Simulation summary

When Ta3W2Pt5 (P4/mmm, tetragonal) (-0.75% (001) biaxial strain) is calculated with PBE+rVV10L, the computed VBM–CBM gap is 0.00 eV.
Experimentally, unstrained BiOF (P4/nmm) has a volume of 14.66 Å³/atom (diffraction). When BiOF (R-3m, rhombohedral) (-2.4% (0001) biaxial strain) is calculated with SevenNet-l3i5 (machine-learned potential), the V/N is 15.7 Å^3/atom.
We ran PBEsol on Bi2TaNbO8 (Pm, monoclinic) and found that its V/N is 13.9 Å^3/atom.
We ran SevenNet-l3i5 (machine-learned potential) on Nb2CN (Pmm2, orthorhombic) (-2% (100) biaxial strain) and found that its energy relative to the unstrained structure is 15.71 meV/atom and its average in-plane stress (tensile positive) is -11.20 GPa.
We ran BLYP on CrTiHfN3 (I4mm, tetragonal) and found that its average DOS within approximately ±0.2 eV of the Fermi level is 0.410 states/eV per atom, its spin polarization near E_F is -0.97 % and its largest atomic spin magnetic moment is 2.514 μ_B.
As measured, ZnS (P63mc) has a volume of 19.71 Å³/atom (8-layer polytype, diffraction). We ran r2SCAN on 8H-ZnS (P63mc) and found that its V/N is 19.5 Å^3/atom.
When ordered AlAs0.75Sb0.25 (Cm, monoclinic) (+1% (010) biaxial strain) is calculated with PBE, the V/N is 25.5 Å^3/atom.
When TiNi6Al (P4/mmm, tetragonal) is calculated with PBEsol, the computed VBM–CBM gap is 0.00 eV.
When Ta2WReS8 (Pmm2, orthorhombic) (under biaxial strain of +2% in the (010) plane, other dimensions fixed) is calculated with LDA, the average DOS within approximately ±0.4 eV of the Fermi level is 0.217 states/eV per atom.
We ran HSEsol on InBiO2 (P63/mmc, hexagonal) and found that its computed VBM–CBM gap is 0.00 eV.
We ran PBEsol on ZnGeN2 (R3m, rhombohedral) and found that its incompressibility is 163 GPa.
We ran PBE0@PBE on LiBeAs (P4/nmm) (+1% uniaxial strain along [100]) and found that its computed direct band gap is 2.539 eV.